Computed values

crystal, case, method, remark, result, measured
rutile titanium(IV) oxide, +1.2% (001) biaxial strain, DFT (PBEsol), -, volume per atom 10.5 Å³ per atom, unstrained TiO2 (P42/mnm): volume 10.38 Å³/atom (diffraction)
α-quartz silicon(IV) oxide, -, DFT (PBEsol), doubtful: it includes the strain energy of another functional's geometry, E − E(C2221) -0.55 meV per atom, -